Computed values

monoclinic BSH (P21/m, no. 11) by LDA -> E_form -0.3 eV per atom
orthorhombic Mg4CdSSe4 (Imm2, no. 44) by LDA (remark: doubtful: it includes the strain energy of another functional's geometry) -> E_form -1.1 eV per atom
tetragonal Zr-Zn-In-Sn compound Zr6Zn4InSn (I4/mmm, no. 139) by optB86b-vdW -> average DOS within approximately ±0.4 eV of the Fermi level 0.776 states/eV per atom
HfZr4Ag (P4/mmm) by GGA-PBEsol (remark: without LO-TO splitting) -> ω_max(Γ) 185 cm⁻¹
orthorhombic NbW2Si6 (niobium tungsten silicide) (C222, no. 21) by PET-OMat-S (machine-learned potential) -> shear modulus (VRH average) 134.0 GPa, modulus of elasticity (Hill average) 328.9 GPa, ν (Hill average) 0.228, polycrystalline longitudinal sound velocity 6.766 km/s, polycrystalline transverse sound velocity 4.017 km/s, Debye temperature Θ_D from the average sound velocity 549.8 K
tetragonal Hf-Zr-Cu compound HfZrCu2 (P4mm, no. 99) by LDA -> volume per atom 16 Å^3/atom
trigonal CaLaZn2As2 (calcium lanthanum zinc arsenide) (P-3m1, no. 164) by GGA-PBEsol -> ρ(300 K) 104 μΩ-cm
Y4Ti4Si3Ge (I4mm) by LDA -> average DOS within approximately ±0.4 eV of the Fermi level 1.117 states/eV per atom
tetragonal KBaSrLa3Ca6 (I4mm, no. 107) by SOGGA -> volume per atom 43 Å^3/atom
orthorhombic Ta-W-Mo compound TaW2Mo (Immm, no. 71) by r²SCAN (remark: without LO-TO splitting) -> ω_max(Γ) 254 cm⁻¹
BaMgB2O5 (C2), -1% biaxial strain in the (100) plane by r²SCAN -> volume per atom 13 Å^3/atom
monoclinic Hf4S5Te3 (Pm, no. 6), +1.6% uniaxial strain along [100], other dimensions held by r2SCAN+D3(BJ) (remark: without LO-TO splitting) -> ω_max(Γ) 314 cm⁻¹
cubic aluminum vanadate (AlVO4) (F-43m, no. 216) by GGA-PBEsol -> conduction-band effective mass 3.26 m0
rutile tin dioxide, +0.8% uniaxial strain along [110] by GGA-PBEsol (remark: without LO-TO splitting) -> ω_max(Γ) 726 cm⁻¹ [measured: unstrained SnO2 (rutile, P42/mnm): highest zone-centre phonon = 779.2 cm⁻¹ (powder, Raman)]
orthorhombic Zr3Pd4Bi3As (zirconium palladium bismuth arsenide) (I222, no. 23) by HSE -> calculated band gap 0.6 eV
tetragonal Zr-Ta-Au compound Zr2Ta2Au (I4/mmm, no. 139) by HSE -> average DOS within approximately ±0.2 eV of the Fermi level 0.706 states/eV per atom
hexagonal TiRuGe (titanium ruthenium germanide) (P-6m2, no. 187) by SevenNet-l3i5 (machine-learned potential) (remark: without LO-TO splitting) -> ω_max(Γ) 211 cm⁻¹
tetragonal rhodium aluminide (RhAl) (P4mm, no. 99) by r²SCAN -> calculated band gap 0.0 eV
In4CN2O (I-42m) by mBEEF -> volume per atom 16 Å^3/atom
cubic Pt-Ni compound Pt7Ni (Fm-3m, no. 225), +2% biaxial strain in the (001) plane, other dimensions held by r²SCAN (remark: without LO-TO splitting) -> ω_max(Γ) 187 cm⁻¹
L12 PtCu3, +2% uniaxial strain along [110] by BLYP -> lowest zone-center optical phonon frequency (negative if imaginary) 109.1 cm⁻¹
SnTe3 (P4/mmm) by PET-OMAD-S (machine-learned potential) -> E_form -0.1 eV per atom
tetragonal NbSi2C3 (I-4m2, no. 119) by optB88-vdW -> E_form 0.0 eV per atom
orthorhombic InAl3Sb4 (indium aluminum antimonide) (Pmm2, no. 25) by LDA -> volume per atom 30 Å^3/atom